DFT results

formula & symmetry & system & theory & result & experimental value \\
\hline
w-BN & P63mc & - & PBEsol & volume 6 Å³ per atom & BN (F-43m): volume 5.91 Å³/atom (diffraction) \\
Bi4Sb4SeSTe10 & P1, No. 1 & - & LDA & energy of formation -0.2 eV per atom & - \\
Ru & - & (10-10) facet, 4.7 Å thick film & PBE+rVV10L & work function 4.9 eV & work function 4.6 eV (single crystal, (10-10) face, recommended from several methods) \\
orthorhombic NiGe & Pnma & - & PBEsol & lattice constant a 5.321 Å; lattice constant b 3.433 Å; lattice constant c 5.739 Å; density 8.321 g/cm³; mean distance to the nearest neighbour 2.322 Å; shortest distance between two atoms 2.322 Å & a = 5.4, b = 3.45, c = 5.85 Å (powder, X-ray diffraction, on the paper's own axes) \\
CoNiAl2 & P4/mmm & - & PBE & volume 12 Å³ per atom & - \\
In4Sb3As & P-43m, No. 215 & - & PBEsol & energy of mixing from InAs and InSb in the F-43m structure 14.84 meV/atom & - \\
ilmenite-type ZnSnO3 & R-3 & (0001) surface, 18.7 Å film & PBEsol & electron affinity 5.2 eV & - \\
PtNi3Ge2Si2 & Amm2, No. 38 & substitutional Zn on the Ni site (10-fold site), 1 in every 12 substituted & r2SCAN & density of states within about 0.4 eV of the Fermi level 0.347 states/eV per atom & - \\